1. GeSiCSn (P3m1), (11-20) surface plane, 7.5 Å film: DFT-PBE IP 4.54 eV
2. diamond-cubic germanium (Fd-3m), (110) surface plane, 16.1 Å film, hydrogen-capped: PBE+D3(BJ) IP 4.30 eV
3. MgTa2O6 (P42/mnm), (001) surface, 4.6 Å film: DFT-PBEsol IP 7.30 eV
4. ZnInAlO4 (R3m), (11-20) surface plane, 6.6 Å film: HSE03 IP 7.05 eV
5. MoSTe, nanosheet: DFT-PBE (remark: doubtful) IP 5.84 eV
6. wurtzite aluminum antimonide (P63mc), (10-10) surface plane, 11.3 Å film: DFT-PBEsol IP 4.88 eV [experiment: AlSb (phase not stated): ionisation energy = 5.22 eV (photothreshold)]
7. GST (Ge2Sb2Te5) (Cm), (010) surface plane, 6.0 Å film: DFT (r2SCAN) IP 4.60 eV
8. indium monoselenide (InSe) (R3m), nanosheet, 3 layers: rev-vdW-DF2 IP 5.62 eV
9. Li2HCl (R-3m), (11-20) surface plane, 11.6 Å film: DFT (r2SCAN) IP 5.66 eV
10. Zn2SeS (P3m1), (11-20) surface, 5.8 Å film: DFT-PBEsol IP 6.05 eV
11. MoS2, sheet: rVV10 IP 6.05 eV
12. InAlNSb (R3m), (11-20) surface plane, 3.9 Å film: PBE+D3(BJ) IP 5.20 eV
13. alumina (Al2O3) (R3m), (11-20) surface plane, 9.1 Å film: rVV10 IP 6.85 eV
14. ZrNF (P21/c), (001) surface, 7.9 Å film: DFT-PBEsol IP 2.99 eV
15. ordered Cd0.5Zn0.5Se (P3m1), (11-20) surface plane, 4.2 Å film: DFT-PBEsol IP 6.04 eV
16. α-quartz SiO2 (P3221), (0001) surface, 7.4 Å film: DFT-PBEsol IP 8.47 eV [experiment: SiO2 (amorphous): ionisation energy = 9.4 eV]
17. BiSbTe3 (R3m), nanosheet, 2 layers: r²SCAN+D3(BJ) (remark: doubtful) IP 4.96 eV
18. Al3As2Sb (I-4m2), (100) surface, 4.2 Å film: hybrid DFT (HSE06) IP 5.60 eV
19. lead bromide (PbBr2) (R-3m), nanosheet, 2 layers: DFT-PBE IP 7.10 eV
20. gallium(II) sulfide (GaS) (R3m), nanosheet, 3 layers: PBE+D3(BJ) IP 5.74 eV [experiment: GaS (P63/mmc): ionisation energy = 6.5 eV (ultraviolet photoemission in ultrahigh vacuum)]
21. CaCd2P2 (P-3m1), (11-20) surface, 6.4 Å film: DFT-PBEsol IP 4.49 eV
22. 3C-aluminum nitride, (110) surface plane, 9.3 Å film: DFT-PBEsol IP 5.73 eV [experiment: AlN (P63mc): ionisation energy = 9.5 eV (air-exposed epitaxial film, unchanged after sputter and anneal, synchrotron ARUPS)]
23. ordered Mg0.25Cd0.5Zn0.25S (P3m1), (11-20) surface plane, 4.0 Å film: revPBE+D3(BJ) IP 6.32 eV
24. BiSbSTe2 (Cm), (010) surface plane, 4.2 Å film: DFT-PBEsol IP 4.88 eV
25. InGaAlAs3 (Imm2), (100) surface, 8.3 Å film: hybrid DFT (HSE06) IP 5.42 eV
26. CuPt-ordered In0.5Ga0.5P, (11-20) surface plane, 8.0 Å film: LAK IP 5.69 eV
27. ordered Ge0.25Si0.75 (Fmm2), (100) surface plane, 11.7 Å film, hydrogen-capped: rSCAN IP 4.73 eV
28. baddeleyite (zirconia), (001) surface plane, 10.4 Å film: DFT (LDA) IP 7.37 eV
29. indium arsenide (InAs), film, in (110) orientation,, about 9 Å thick, with P for the outermost As: DFT-PBEsol IP 5.13 eV
30. Al2SiO5 (Cmcm), (001) surface, 13.6 Å film: DFT-PBE IP 7.87 eV
31. indium nitride (InN) (F-43m), (110) surface plane, 5.4 Å film: DFT (LDA) IP 5.50 eV
32. antifluorite lithium telluride, (111) surface plane, 11.2 Å film: SCAN IP 4.73 eV